Formula  Space group  System  Method  Remark  Result  measured
PtCo3Ge2Si2  Pm  -2% uniaxial strain along [001]  r²SCAN  -  cell length a 5.303 Å; lattice constant b 3.311 Å; c 5.904 Å; density 9.185 g/cc; mean nearest-neighbour distance 2.314 Å; minimum first-shell coordination distance d_min of Co 2.222 Å  -
orthorhombic Ag₁₁CuSn₄  No. 25  -  PBE  -  cell length a 4.795 Å; lattice constant b 6.059 Å; c 10.49 Å; density 9.399 g/cc; mean nearest-neighbour distance 2.952 Å; minimum first-shell coordination distance d_min of Sn 2.936 Å  -
orthorhombic Mo₂NbO₈V  No. 47  at a pressure of 6 GPa  r²SCAN  doubtful  cell length a 2.773 Å; lattice constant b 6.755 Å; c 6.830 Å; density 6.018 g/cc; mean nearest-neighbour distance 1.950 Å; minimum first-shell coordination distance d_min of V 1.940 Å  -
ClScTe  -  two-dimensional (2D) nanosheet, +2.4% in-plane uniaxial strain perpendicular to the shortest lattice vector  LDA  -  cell length a 4.271 Å; lattice constant b 6.074 Å; mean nearest-neighbour distance 2.414 Å; thickness excluding van der Waals radii 5.605 Å; minimum first-shell coordination distance d_min of Te 2.775 Å; distance from Te to its farthest first-shell neighbor 2.786 Å  -
orthorhombic GeNbSiTi  No. 47  -  PBEsol  -  cell length a 3.578 Å; lattice constant b 4.592 Å; c 7.535 Å; density 6.480 g/cc; mean nearest-neighbour distance 2.579 Å; minimum first-shell coordination distance d_min of Ge 2.555 Å  -
tetragonal Cr₃O₈PrSr₂  No. 123  -  PBE+U  -  cell length a 3.949 Å; c 11.80 Å  -
rhombohedral CsF₂I  No. 166  -  PBEsol  -  cell length a 5.987 Å; c 10.18 Å; density 4.693 g/cc; mean nearest-neighbour distance 2.325 Å  -
MnP-type palladium monogermanide  No. 62  -  r²SCAN  -  cell length a 5.753 Å; lattice constant b 3.578 Å; c 6.276 Å; density 9.205 g/cc; mean nearest-neighbour distance 2.493 Å  a = 5.782, b = 3.481, c = 6.259 Å (diffraction, on the paper's own axes)